DFT results

With r2SCAN meta-GGA, we obtain for HfSi2N4 (space group R-3m) a V/N of 12 Å^3/atom.

Calculations on Gd2S3 (space group Pnma) with HSE06 hybrid DFT yield a calculated bandgap energy of 1.5 eV. Experimentally, Gd2S3 (phase not stated) has a band gap of 2.55 eV.

With r2SCAN meta-GGA, we obtain for the (151) face of Co4Ni5Al (space group Cmmm) an electron work function of 5.0 eV.

Calculations on Hg2NiF6 (space group P-3) with r²SCAN+U+rVV10 yield a B0 of 95 GPa.

Calculations on the (010) face of In2WO6 (space group P2_12_12_1) with r2SCAN meta-GGA yield a surface energy of 1.2 J/m^2.

With r2SCAN meta-GGA, we obtain for CsLa18O27 (space group C2/m) an E_f of -3.5 eV atom⁻¹.

Calculations on Sc3Ti6N8 (space group P-31m) with r2SCAN meta-GGA yield a B0 of 231 GPa.

With r²SCAN, from the Fermi surface, we obtain for BaCaSn2 (space group Pmmn) a mean plasma energy ħω_p of 2.06 eV.

Calculations on the (10-10) surface of Ba2Th3Sn3C (space group P63/mcm) with r2SCAN meta-GGA yield an electron work function of 3.6 eV.

Calculations on SmAgTe2 (space group Pnma) with r²SCAN+rVV10 (remark: 4f moments left out) yield a total magnetic moment per atom of 0.0 μ_B/atom.

With r²SCAN+rVV10, against HSE06's band edges, we obtain for As on Se's site in CdSe2O5 (space group C2/c) a donor energy level below the bottom of the conduction band of 2.82 eV, an acceptor ionization energy ΔEA from the valence band edge of 1.90 eV and an ionization energy of the deepest defect level, measured from the nearer band edge of 1.90 eV.

With r²SCAN+rVV10, we obtain for Sr5Nb2O10 (space group C2) a total magnetic moment per atom of 0.0 μ_B/atom.

With HSE06 hybrid DFT, we obtain for Ca9CdO10 (space group C2/m) a calculated bandgap energy of 5.1 eV.

With r²SCAN+rVV10, we obtain for the (100) face of TlYCl6 (space group P2_1/c) a semilocal ionization energy of 8.25 eV and a CBM depth below vacuum (semi-local functional) of 6.39 eV.

With r2SCAN meta-GGA, we obtain for the (01-11) face of AlZrTe2 (space group P-3m1) a surface energy of 0.1 J/m^2.

With r2SCAN meta-GGA, we obtain for the (114) face of ZrGaAlGe (space group I-4m2) a surface energy of 1.1 J/m^2.

Calculations on interstitial H in YHfB4 (space group P6/mmm) with r2SCAN meta-GGA yield a binding energy of a single interstitial H atom of -0.36 eV, a relaxation volume Ω_rel of an interstitial hydrogen atom of 1.8 Å3 and a change in total magnetic moment of the cell on adding one H atom of 0.00 μ_B.

Calculations on ordered FeGa0.25Al0.75 (space group Pmmm) with r2SCAN meta-GGA yield an average vacancy-set energy of 1.29 eV.

Calculations on Pt2ZnAl (space group P4/mmm) with r²SCAN+rVV10 yield a shear modulus μ of 81 GPa and a modulus of elasticity of 215 GPa.

Calculations on Ca3SiO (space group Pm-3m) with r²SCAN+rVV10 yield a V/N of 21 Å^3/atom. Experiment gives Ca3SiO (Pnma) a volume of 20.98 Å³/atom (diffraction).

With r²SCAN+D4, we obtain for the (110) face of (C16H17ONSe)(C16H17O2N) (space group P1) a surface energy of 0.1 J/m^2.

Calculations on ZnPtSe2 (space group P4_2/mmc) with r²SCAN+rVV10 yield a theoretical density of 7.91 g cm⁻³, an E_hull (compound itself excluded from the hull) of 117 meV atom⁻¹ and a cohesive energy of the solid of 3.79 eV atom⁻¹.

With r²SCAN+rVV10, we obtain for ordered MgTe0.75Se0.25 (space group P-4m2) an E_f of -1.1 eV atom⁻¹.

Calculations on KNa11BiNb3O16 (space group P1) with HSE06 hybrid DFT yield a calculated bandgap energy of 3.8 eV.